{"compound": "cubic Co1 Ge1 Mn2", "space_group": "F-43m", "method": "PET-OMat-S (machine-learned potential)", "average volume per atom [Å^3/atom]": 11.8}
{"compound": "tetragonal Co4 Fe1 Ga2 Mn1", "space_group": "P4/mmm", "method": "hybrid DFT (HSE06)", "remark": "doubtful: it includes the strain energy of another functional's geometry", "formation energy per atom [eV atom⁻¹]": -0.21}
{"compound": "hexagonal La₂O₃", "space_group": "P-3m1", "method": "r²SCANh", "average volume per atom [Å^3/atom]": 16.3, "measured": "La2O3 (Ia-3): volume 18.62 Å³/atom (diffraction)"}
{"compound": "Zr5C4O", "space_group": "R-3m", "method": "r²SCAN+D3(BJ)-ATM", "formation energy per atom [eV atom⁻¹]": -1.46}
{"compound": "cubic Ga1 Li2 Rh1", "space_group": "F-43m", "system": "under biaxial strain of -2.4% in the (001) plane", "method": "N12", "remark": "doubtful: the differences between the cells may be largely numerical noise or rounding; without LO-TO splitting", "highest-frequency Γ mode without LO–TO splitting [cm⁻¹]": 515}
{"compound": "rhombohedral Al1 In4 P4 Sb1", "space_group": "R3m", "system": "under uniaxial strain of +1% in the [0001] direction", "method": "DFT (r2SCAN)", "unit cell dimension a [Å]": 4.188, "lattice constant c [Å]": 52.28, "theoretical density [g/cm^3]": 4.592, "average nearest-neighbor distance [Å]": 2.538, "shortest P–neighbor distance in the first coordination shell [Å]": 2.369, "longest P–X distance (X = first-shell neighbor) [Å]": 2.572}
{"compound": "1T-HfTe₂", "space_group": "P-3m1", "method": "r²SCAN+D3(BJ)", "unit cell dimension a [Å]": 3.967, "lattice constant c [Å]": 6.758, "theoretical density [g/cm^3]": 7.820, "average nearest-neighbor distance [Å]": 2.878, "shortest Hf–neighbor distance in the first coordination shell [Å]": 2.878, "longest Hf–X distance (X = first-shell neighbor) [Å]": 2.878, "measured": "a = 3.951, c = 6.658 Å"}
{"compound": "hexagonal Al1 Ga1 O7 Zn4", "space_group": "P6₃/mmc", "method": "DFT (PBEsol)", "m_e* [m_0]": 0.23}
{"compound": "monoclinic C6 N4", "space_group": "P2₁/c", "method": "HSE06+D3", "calculated band gap [eV]": 3.24}
{"compound": "B2 ZnZr", "system": "keeping the CuZr lattice", "method": "rev-vdW-DF2", "calculated band gap [eV]": 0.00}
{"compound": "hexagonal Se1 Te1 Zr1", "space_group": "P6₃mc", "method": "r²SCAN+D3(BJ)", "electronic DOS in a window of about ±0.2 eV centered on the Fermi energy [states/eV per atom]": 0.140}
{"compound": "triclinic As10 Fe4 O22 Pb1", "space_group": "P-1", "system": "under biaxial strain of +1% in the (001) plane", "method": "r²SCAN+rVV10", "remark": "not the ground state", "magnetic moment per atom [μ_B/atom]": 0.54}
{"compound": "BiSeBr", "space_group": "P63mc", "method": "GW (G₀W₀@LDA)", "calculated band gap [eV]": 1.85, "measured": "BiSeBr (Pnma): optical gap 1.5 eV (light polarised E parallel to c)"}
{"compound": "CS2", "space_group": "Cmce", "method": "DFT-LDA", "remark": "doubtful: it relaxed to a cell whose proportions differ from the given one's by over 8%", "m_e* [m_0]": 0.61}
{"compound": "tetragonal Ba2 Co1 Li1 N1", "space_group": "P4/mmm", "method": "hybrid DFT (HSE06)", "calculated band gap [eV]": 0.00}
{"compound": "Zr3Ta5Si8", "space_group": "Pm", "method": "WC", "formation energy per atom [eV atom⁻¹]": -0.66}